DFT results

When Nb4Ir5 [I4/mmm] is calculated with HSE06, the volume is 15.6 Å^3/atom.
We ran HSE06 on Y2Au2Zn2Hg [C2/m] and found that its volume is 20.8 Å^3/atom.
Experiment gives NaO (P-62m) a volume of 12.48 Å³/atom (diffraction). When NaO [Cmce] is calculated with r2SCAN, the volume is 12.7 Å^3/atom.
We ran r2SCAN on PtPd2Au [C2/m] and found that its volume is 15.6 Å^3/atom.
When Nb8Pt [Fmmm, #69] is calculated with r2SCAN, the volume is 17.6 Å^3/atom.
When Sr2Pd2Zn3 [C2/m] is calculated with MACE-MPA-0 (machine-learned potential), the volume is 22.5 Å^3/atom.
When OSe3Si2 [C2/m, #12] is calculated with r2SCAN+D3(BJ), the volume is 24.1 Å^3/atom.
In experiments on SrY2O4 (Pnma), the volume is 14.58 Å³/atom (diffraction). We ran LDA on strontium yttrium oxide (SrY2O4) [Fd-3m, #227] and found that its volume is 15.9 Å^3/atom.
We ran PET-MAD-S 1.6+D3(BJ) (machine-learned potential) on CF2LuSc [C2/m, #12] and found that its volume is 12.8 Å^3/atom.
When ordered CdSe0.5Te0.5 [P4/nmm, #129] is calculated with PBEsol, the volume is 24.6 Å^3/atom.
When As3Cs2PRu4 [Amm2, #38] is calculated with SevenNet-0 (machine-learned potential), the volume is 24.6 Å^3/atom.
We ran r2SCAN on Li2Na2NpO5 [Cm, #8] and found that its volume is 11.6 Å^3/atom.
We ran PBEsol on Al2O7V2 [C2/c, #15] and found that its volume is 11.3 Å^3/atom.
We ran r2SCAN on Al4As2GaInSb4 [Cm, #8] and found that its volume is 28.1 Å^3/atom.
When Ge2HfNi [P2_1/m, #11] is calculated with PET-OMat-S (machine-learned potential), the volume is 16.0 Å^3/atom.
When AgScTe2 [P-42_1m, #113] is calculated with r2SCAN+D3(BJ), the volume is 26.3 Å^3/atom.
We ran r2SCAN+rVV10 on AlCo2Zr2 [P4/mbm, #127] and found that its volume is 15.8 Å^3/atom.
When AlMoRu2 [P4/mmm, #123] is calculated with r2SCAN, the volume is 13.9 Å^3/atom.
We ran PBEsol on Zr2ZnAl [I4/mmm] and found that its volume is 18.3 Å^3/atom.
We ran PET-OMat-S (machine-learned potential) on PtCd2Ag2 [Cm] and found that its volume is 18.4 Å^3/atom.
When Na2TcI6 [R-3] is calculated with vdW-DF3-opt1, the volume is 33.2 Å^3/atom.
When BaF8Ra3 [Pm-3m, #221] is calculated with PET-MAD-S 1.6 (machine-learned potential), the volume is 21.8 Å^3/atom.
We ran r2SCAN on AlOSr3 [Pm-3m, #221] and found that its volume is 27.6 Å^3/atom.
When Ga2Mg3Pd3 [Cmcm, #63] is calculated with PBEsol, the volume is 16.8 Å^3/atom.